Q: What does PBEsol give for LiCaSn (P-6m2)?
A: The density of states within about 0.2 eV of the Fermi level is 0.402 states/eV per atom.

Q: What does PBE give for an ultrathin sheet of molybdenum(IV) telluride (MoTe₂) (under an in-plane biaxial strain of -2.4%)?
A: The ionization potential is 4.78 eV.

Q: What does PBE give for C₄NbZr₃ (Pm-3m)?
A: The energy of formation is -0.85 eV per atom.

Task: estimate the PBE result for AlGaN₂ (P3m1) (P3m1 chemical order, 38% hetero-pairs).
Answer: volume 11.2 Å³ per atom

Task: estimate the PBE result for Ga3AlN3P (P3m1) (+6.75% shear strain between [0001] and [1-100]).
Answer: density of states within about 0.2 eV of the Fermi level 0.057 states/eV per atom

Task: estimate the vdW-DF result for molybdenum mononitride (MoN) (P6₃mc) (remark: without LO-TO splitting).
Answer: top optical phonon 667 cm⁻¹

Q: What does MACE-MPA-0 (machine-learned potential) give for MoSi₆W₂ (Fmmm) (under uniaxial strain of -0.75% in the [001] direction)?
A: The volume is 13.5 Å³ per atom.

Task: estimate the GLLB-SC result for CdPbS₂ (P3m1) (in the PbCdSe₂ lattice) (remark: doubtful).
Answer: hole mass (harmonic mean over directions) 1.010 m_e

Q: What does rev-vdW-DF2 give for β-tin(II) selenide?
A: The density is 6.127 g/cm³, the mean distance to the nearest neighbour is 2.741 Å, the lattice constant a is 4.265 Å, the lattice constant b is 11.76 Å, the lattice constant c is 4.274 Å and the mean distance from the Sn site to its 5 nearest neighbours is 2.968 Å.
Experimentally, SnSe (orthorhombic, Pnma) has a density of 6.179 g/cm³ (300 K).

Q: What does PBE give for NiRu (R-3m)?
A: The density of states within about 0.2 eV of the Fermi level is 1.402 states/eV per atom and the mean Fermi velocity is 3.451 10⁵ m/s.

Q: What does SCAN give for B2 RuTi?
A: The density of states within about 0.2 eV of the Fermi level is 0.210 states/eV per atom and the mean Fermi velocity is 7.526 10⁵ m/s.

Q: What does r2SCAN give for CoMnNiPd (Pmm2) (+4.5% isotropic strain within the (001) plane)?
A: The net moment is 1.68 μB per atom.

Q: What does rev-vdW-DF2 give for monoclinic MnS₄Sb₂ (+1.5% isotropic strain within the (001) plane)?
A: The net moment is 0.71 μB per atom.

Task: estimate the MACE-MPA-0 (machine-learned potential) result for SeTeZn₂ (R-3m).
Answer: elastic constant C44 29.09 GPa, Poisson's ratio (Hill average) 0.294, longitudinal speed of sound in a polycrystal 3.833 km/s, transverse speed of sound in a polycrystal 2.069 km/s and elastic Debye temperature 247.3 K

Q: What does PBE give for Fe₂HfO₆Zn (R3)?
A: The lowest optical phonon at the zone centre (negative if imaginary) is 109.6 cm⁻¹.

Q: What does PBEsol give for an ultrathin sheet of MoO₆W (uniaxial strain εyy = +1%, y in-plane and ⊥ shortest lattice vector) (remark: doubtful)?
A: The electron affinity is 7.40 eV.

Q: What does AM05 give for Mg2TiO4 (P4122)?
A: The computed band gap is 3.50 eV.

Task: estimate the LDA result for S₄Se₂Sn₃ (P-3m1).
Answer: mean electron mass 0.32 electron masses

Q: What does LDA give for CoMn₇ (Im-3m)?
A: The density of states within about 0.2 eV of the Fermi level is 1.941 states/eV per atom and the largest spin moment on one atom is 0.001 μB.

Q: What does vdW-DF-C09 give for MoWZr (Imma) (-0.5% isotropic strain within the (001) plane)?
A: The volume is 18.0 Å³ per atom.

Q: What does LDA give for LaMnOSb (P4/nmm) (in the LaZnSbO lattice)?
A: The density of states within about 0.2 eV of the Fermi level is 0.786 states/eV per atom, the spin polarisation near the Fermi level is -7.95 % and the largest spin moment on one atom is 3.268 μB.
When unstrained LaMnOSb (P4/nmm) is measured, the ordered moment is 3.45 μB (for Mn, 1.5 K, neutron powder diffraction).

Task: estimate the rSCAN result for Al₂NP (P-6m2) (remark: doubtful: it includes the strain energy of another functional's geometry).
Answer: energy of formation 0.04 eV per atom

Q: What does optB88-vdW give for CuNiV₆ (Pm-3)?
A: The lowest optical phonon at the zone centre (negative if imaginary) is 147.7 cm⁻¹.

Q: What does HSE06@PBE give for Al₂AsSb (P3m1) (-2% isotropic strain within the (0001) plane)?
A: The computed band gap is 1.16 eV.

Q: What does MACE-MPA-0 (machine-learned potential) give for low-temperature lithium orthoarsenate?
A: The volume is 11.1 Å³ per atom.

Q: What does GFN1-xTB (tight binding) give for NbO₈Ti₃ (Immm) (-0.5% isotropic strain within the (001) plane)?
A: The volume is 9.4 Å³ per atom.

Q: What does SevenNet-0 (machine-learned potential) give for Na₄O₄Ta (I4/m)?
A: The shear modulus (Hill average) is 17.29 GPa, the Young's modulus (Hill average) is 45.42 GPa, the elastic constant C11 is 47.57 GPa, the elastic constant C12 is 32.82 GPa, the elastic constant C13 is 37.05 GPa and the elastic constant C33 is 64.48 GPa.

Q: What does rev-vdW-DF2 give for an ultrathin sheet of molybdenum(IV) sulfide (MoS₂)?
A: The mean electron mass is 0.46 electron masses.

Task: estimate the PBEsol+U result for TiSiO4 (P-3m1).
Answer: mean electron mass 1.34 electron masses

Task: estimate the GFN1-xTB (tight binding) result for zinc blende GeSi (F-43m).
Answer: shear modulus (Hill average) 38.98 GPa, Young's modulus (Hill average) 99.93 GPa and energy relative to the Cm structure 14.94 meV/atom

Task: estimate the PBEsol result for Zr2AlC MAX phase (P63/mmc).
Answer: density 5.411 g/cm³, mean distance to the nearest neighbour 2.466 Å, lattice constant a 3.289 Å, lattice constant c 14.51 Å and mean distance from the Zr site to its 3 nearest neighbours 2.275 Å
Experiment gives Zr2AlC (P63/mmc) a density of 5.3 g/cm³ (theoretical density from lattice parameters) and a = 3.323, c = 14.57 Å (powder XRD).

Q: What does PBEsol give for magnesium orthostannate (Mg₂SnO₄) (Fd-3m) (in the Mg₂GeO₄ lattice)?
A: The lowest optical phonon at the zone centre (negative if imaginary) is 162.1 cm⁻¹, the mean electronic relative permittivity is 3.676, the long-wavelength refractive index (mean over directions) is 1.917 and the birefringence (extraordinary less ordinary index) is 0.000.